| Crystal | Symmetry | Case | Theory | Result | expt. |
|---|---|---|---|---|---|
| Mg4Y6AlZn | P2/c | 2 + 2 superlattice | r²SCAN | density 3.864 g/cc; average nearest-neighbor distance ⟨d_NN⟩ 3.187 Å; a-axis length 6.466 Å; lattice parameter b 10.53 Å; c lattice constant 9.127 Å; angle between the a and c axes of the conventional cell 90.00 deg | - |
| KNaIn2As2 | P21/m | superlattice, 2/2 stacking | HSE06 | density 4.189 g/cc; average nearest-neighbor distance ⟨d_NN⟩ 2.871 Å; a-axis length 7.749 Å; lattice parameter b 4.291 Å; c lattice constant 10.71 Å; angle between the a and c axes of the conventional cell 100.7 deg | - |
| TiNiGe | Pnma | - | r²SCAN | density 7.236 g/cc; average nearest-neighbor distance ⟨d_NN⟩ 2.436 Å; a-axis length 6.230 Å; lattice parameter b 3.722 Å; c lattice constant 7.093 Å; mean Ge–neighbor distance (9 nearest neighbors) 2.520 Å | density = 7.11 g/cm³ (NiTiSi type, 293 K, X-ray density, X-ray diffraction), a = 6.244, b = 3.747, c = 7.147 Å (powder, experimental cell quoted from ICSD 53862, on the paper's own axes) |
| cesium tetrachloroaurate(III) | C2/c | - | HSE06 | density 3.742 g/cc; average nearest-neighbor distance ⟨d_NN⟩ 2.516 Å; a-axis length 12.98 Å; lattice parameter b 6.292 Å; c lattice constant 10.51 Å; angle between the a and c axes of the conventional cell 102.7 deg | density = 4.118 g/cm³ (monoclinic), a = 12.923, b = 6.171 Å (single crystal, single-crystal structure determination, on the paper's own axes) |